DFT results

With MACE-MPA-0+D3(BJ) (machine-learned potential), we obtain for SnGe3O7 in C2 a volume per atom of 12 Å³ per atom.

Calculations on Ni3Zn3Ge2 in Pmm2 with vdW-DF-C09 yield a volume per atom of 13 Å³ per atom.

With PET-OMat-S (machine-learned potential), we obtain for In2AlN2As in P3m1 a volume per atom of 18 Å³ per atom.

Calculations on ScAlN2 in R-3m (-1% (10-10) biaxial strain) with MACE-MPA-0 (machine-learned potential) yield a volume per atom of 10 Å³ per atom.

Calculations on cubic Cs2AgSbBr6 (-2% (001) biaxial strain) with LDA yield a volume per atom of 32 Å³ per atom.

Calculations on InAlPAs in Pmm2 with GGA-PBEsol yield a volume per atom of 24 Å³ per atom.

Calculations on CoNiO2 in R-3m (-3.6% (0001) biaxial strain) with rigid-ion Morse (force field) yield a volume per atom of 9 Å³ per atom.

With GGA-PBE, we obtain for Cs2CuAlBr6 in Fm-3m a volume per atom of 30 Å³ per atom.

With BLYP, we obtain for MgZn3O4 in Pm a volume per atom of 13 Å³ per atom.

With PET-OMat-S (machine-learned potential), we obtain for Ga7Te10 in R32 a volume per atom of 34 Å³ per atom. Experimentally, Ga7Te10 (R32) has a volume of 31.10 Å³/atom (diffraction).

Calculations on rhombohedral CsGeBr3 in R3m with GGA-PBE yield a volume per atom of 39 Å³ per atom.

Calculations on La2YAl3O9 in Cmmm (+2% biaxial strain in the (001) plane) with GGA-PBE yield a volume per atom of 11 Å³ per atom.

With GGA-PBE, we obtain for Sr2Ta2Ir4Ga in C2/m a volume per atom of 22 Å³ per atom.

Calculations on SrCaCd4Sb4 in C2/m with PET-OMAD-S (machine-learned potential) yield a volume per atom of 29 Å³ per atom.

With r²SCAN, we obtain for SiGe5 in I-4m2 a volume per atom of 22 Å³ per atom.

Calculations on Cr3PtN in Pm-3m (+1.2% (111) biaxial strain) with GGA-PBEsol yield a volume per atom of 11 Å³ per atom.